TaTiRh6 [Fm-3m] by LDA => density of states within about 0.4 eV of the Fermi level 0.702 states/eV per atom, shear modulus (Hill average) 166.1 GPa, Young's modulus (Hill average) 418.9 GPa, highest zone-centre vibration of the computed cell 277.4 cm⁻¹, energy of mixing from TiRh3 and TaRh3 in the Pm-3m structure -4.138 meV/atom, Poisson's ratio (Hill average) 0.261
VTi₂CN₂ [I4mm, no. 107], keeping the Ti₂HfCN₂ lattice by LDA => density of states within about 0.2 eV of the Fermi level 0.507 states/eV per atom
ZrTaCu2 [P-6m2] by PBEsol => bulk modulus 138 GPa
cubic perovskite MgRbF₃ by PBE+D4 => volume 14.2 Å³/atom
rock-salt ZrC [Fm-3m] by r2SCAN => density of states within about 0.4 eV of the Fermi level 0.143 states/eV per atom, Drude plasma energy (mean over directions) 3.218 eV, resistivity times mean free path, ρλ (mean over directions) 32.38 10⁻¹⁶ Ω m²
Co2ZrSi2 [I4/mmm], at 5 GPa by LDA => density of states within about 0.2 eV of the Fermi level 0.484 states/eV per atom
cubic SrF₂ by LDA (remark: without LO-TO splitting) => highest zone-center phonon 301 cm-1 [experiment: highest zone-centre phonon 383 cm⁻¹ (fluorite, 300 K)]
HgPbO₂ [R3̄m, no. 166], keeping the BaHgO₂ lattice by r2SCANh => computed smallest direct gap 3.065 eV
NiW [Pm3̄m, no. 221], keeping the WMo lattice by PBEsol => mean distance to the nearest neighbour 2.721 Å, mean distance from the Ni site to its 8 nearest neighbours 2.721 Å
TaIrCo2 [P4/mmm] by SevenNet-l3i5 (machine-learned potential) => formation energy -0.38 eV/atom
Ga₂CS [P6₃/mmc, no. 194] by r2SCAN => density of states within about 0.2 eV of the Fermi level 0.110 states/eV per atom, elastic constant C11 253.0 GPa, elastic constant C12 110.8 GPa, elastic constant C13 49.64 GPa, elastic constant C33 310.7 GPa, elastic constant C44 -10.64 GPa
Pb2SnSTe2 [P-3m1] by PBEsol => mean lattice thermal conductivity at 300 K 1.281 W/(m K), lattice thermal conductivity across the c axis at 300 K 1.259 W/(m K), lattice thermal conductivity along the c axis at 300 K 1.323 W/(m K), mean lattice thermal conductivity at 300 K with a single isotope of each element 1.283 W/(m K), lowest optical phonon at the zone centre (negative if imaginary) 38.04 cm⁻¹
defect chalcopyrite Ga₂HgSe₄ by PBEsol => computed smallest direct gap 0.916 eV [experiment: smallest direct gap 1.95 eV (thiogallate, 300 K, optical)]
ZnSe [P6₃/mmc, no. 194] by r2SCAN+rVV10 (remark: doubtful) => density of states within about 0.2 eV of the Fermi level 0.033 states/eV per atom
Nb₂VCN₂ [I4/mmm, no. 139], keeping the ZrNb₂CN₂ lattice by PBEsol => density of states within about 0.2 eV of the Fermi level 0.611 states/eV per atom, Drude plasma energy (mean over directions) 6.542 eV, Drude plasma energy (in the basal plane) 7.839 eV, Drude plasma energy (along c) 2.341 eV, resistivity times mean free path, ρλ (mean over directions) 6.789 10⁻¹⁶ Ω m², resistivity times mean free path, ρλ (in the basal plane) 4.766 10⁻¹⁶ Ω m²
K8TeSe3 [Pm-3m] by PBEsol => density 2.426 g/cm³, mean distance to the nearest neighbour 3.335 Å, lattice constant a 7.740 Å, mean distance from Te to its 8 nearest neighbours 3.430 Å, mean distance from Se to its 8 nearest neighbours 3.326 Å
BiAgBa [P6₃/mmc, no. 194] by B3PW91 => computed band gap 0.00 eV
Al₂InPAs₂ [I4̄m2, no. 119], (001)-plane biaxial strain: +1.5%, cell clamped out of plane by PBEsol => computed smallest direct gap 1.041 eV
AlB2-type NbB2 [P6/mmm] by PET-OMAD-S (machine-learned potential) => formation energy -0.78 eV/atom [experiment: formation enthalpy -180 kJ/mol (give or take 0.016, one of five measurements, from −0.60 to −0.85 eV, at 298 K)]
β-cristobalite SiO₂ [I4̄2d, no. 122] by BKS (force field) (remark: doubtful) => volume 16.9 Å³/atom [experiment: SiO2 (P3121): volume 12.58 Å³/atom (diffraction)]
ordered Sr₀.₅Ca₀.₅Te [P4/mmm, no. 123] by LDA => volume 32.7 Å³/atom
TiSb₂ [I4/mcm, no. 140], +1% (001) biaxial strain by PET-OMat-S (machine-learned potential) => volume 22.3 Å³/atom [experiment: unstrained TiSb2 (I4/mcm): volume 21.42 Å³/atom (293 K, diffraction)]
rock-salt SrS [Fm-3m] by LDA => computed smallest direct gap 2.617 eV [experiment: smallest direct gap 4.83 eV (NaCl structure, 2 K, at X)]
sphalerite ZnTe by PBEsol => electron effective mass 0.08 m_e [experiment: electron mass 0.13 m_e]